Computed values

[r²SCAN+rVV10] alpha-niobium dioxide, spin-paired calculation: volume = 12 Å³ per atom [experimental value: NbO2 (I41/a): volume = 11.69 Å³/atom (diffraction)]
[r²SCAN] monoclinic AlAuO6W [P2/c, #13]: total magnetic moment per atom = 0.0 μB/atom
[r²SCAN+U] trigonal Fe2Ni6O9 [P-31m, #162]: volume = 10 Å³ per atom
[r²SCAN] tetragonal Co2N3NbSr [P4/nmm, #129] (remark: the magnetic order is undecided): total magnetic moment per atom = 0.4 μB/atom
[r²SCAN+rVV10] Al2MoTe4 [P422]: density = 5.24 g/cm^3, signed distance to the hull of all other phases (positive above) = 112 meV per atom, cohesive energy = 3.70 eV/atom
[r²SCAN] monoclinic As3Sc3Sr [C2/m, #12] (remark: the magnetic order is undecided): total magnetic moment per atom = 0.0 μB/atom
[r²SCAN] ErFe3N4 [P21]: density = 6.62 g/cm^3, signed distance to the hull of all other phases (positive above) = 80 meV per atom
[r²SCAN+rVV10] orthorhombic Pt2Sb3V [Imm2, #44]: calculated band gap Eg = 0.0 eV